How well do first-principles methods describe LiGaC4N4 (P-43m)?

Lattice constant a. Calculations give 5.921 Å with DFT-PBEsol. Measurements give 5.874 Å (powder, quantitative X-ray diffraction).